Benchmark for Rh17S15 (Pm-3m)

Band gap
- expt.: 0 eV (a metal, no gap)
- calculated, revTPSS: 0.00 eV
- calculated, r2SCAN meta-GGA: 0.00 eV
- calculated, HSE06 hybrid DFT: 0.00 eV

Debye temperature
- expt.: 456 K (cubic Pm-3m, single crystal, calorimetric, low-temperature heat capacity)
- calculated, r2SCAN meta-GGA: 429 K